Calculated properties

At the HSE06+D3 level, monoclinic C$_{26}$H$_{16}$O$_2$ (space group P2$_1$/c) (at 1.5 GPa) shows a unit-cell parameter a of 17.20 Å, a cell parameter along the b axis of 7.091 Å, a cell parameter along the c axis of 6.502 Å, a calculated density of 1.527 g/cm³, a nearest-neighbor distance averaged over all atoms of 1.162 Å and a shortest bond length from H to its first coordination sphere of 1.076 Å. In the lab, C26H16O2 (P21/c) shows a = 17.914, b = 7.661, c = 6.658 Å (single crystal, 296 K, single-crystal X-ray diffraction, on the paper's own axes).

At the SevenNet-0+D3(BJ) (machine-learned potential) level, monoclinic CdBiO$_2$F (space group P2$_1$/m) shows an atomic volume of 17.2 A^3/atom.